crystal & symmetry & system & functional & remark & result & lab value \\
\hline
WMoN$_2$ & P3m1 & Mo-site In ($\mathrm{In_{Mo}}$), on 1 of 9 sublattice sites & GGA-PBEsol & - & density of states within about 0.4 eV of the Fermi level 0.572 states/eV per atom & - \\
WMoS4 & Pmma & - & HSE06@PBE & - & calculated smallest direct gap 1.921 eV & Mo0.5W0.5S2 (alloy, 2H, P63/mmc): smallest direct gap 1.94 eV (80 K, reflectance spectroscopy) \\
α-quartz SiO2 & P3221 & - & HSE & - & calculated smallest direct gap 7.972 eV & SiO2 (P42/mnm): optical gap 8.75 eV (single crystal, 290 K, optical absorption threshold) \\
YAgTe$_2$(100) slab & P$\bar{4}$2$_1$m & 13.8-Å-thick slab & GGA-PBE & - & electron affinity 4.4 eV & - \\
GST-124 (GeSb$_2$Te$_4$) & R3m & - & optB88-vdW & - & calculated widest gap near the Fermi level 0.293 eV; calculated gap between filled and empty levels 0.293 eV & - \\
Ge2SiC & P3m1 & (11-20) surface, 7.1 Å film & GGA-PBEsol & - & surface energy 0.6 J/m² & - \\
wurtzite indium mononitride(10$\bar{1}$0) slab & P6$_3$mc & 6.1-Å-thick slab & GGA-PBEsol & - & ionization potential 5.2 eV & - \\
Al$_2$GaP$_2$As(010) slab & Imm2 & 7.9-Å-thick slab & RPBE+D3 & - & ionization potential 5.2 eV & - \\
Pt2GeSi & P21/m & (010) surface, 5.5 Å film & GGA-PBE & - & mean distance to the nearest neighbour 2.423 Å; distance between the film's outermost nuclei 3.869 Å; shortest distance between two atoms 2.376 Å & - \\
Ga$_2$SeS & R3m & - & PBE+D3(BJ) & - & volume 23 Å³ per atom & - \\
Zr3CN & R3c & neutral N vacancy, 30-atom cell, from the pure elements & r²SCAN & - & defect formation energy 3.8 eV & - \\
γ-magnesium orthogermanate & - & - & r²SCAN & - & lattice constant a 8.242 Å & a = 8.255 Å (spinel, high-pressure form) \\
MoWReS$_5$Se & - & 2D form & DFT-LDA & doubtful & work function 4.3 eV & - \\
LaCoSi & - & (100) film, about 8 Å thick (on the ordered crystal's own axes) & r²SCAN & - & work function 2.9 eV & - \\
ZrTi$_2$N$_3$ & I4/mmm & - & DFT-LDA & - & density of states within about 0.2 eV of the Fermi level 0.369 states/eV per atom & - \\
GeSb$_2$Se$_2$Te$_2$ & R3m & neutral Sb vacancy ($\mathrm{V_{Sb}}$) (site 2 of 2), 28-atom cell, chemical potentials of the pure elements & DFT-LDA & doubtful: it includes the strain energy of another functional's geometry & defect formation energy 1.6 eV & - \\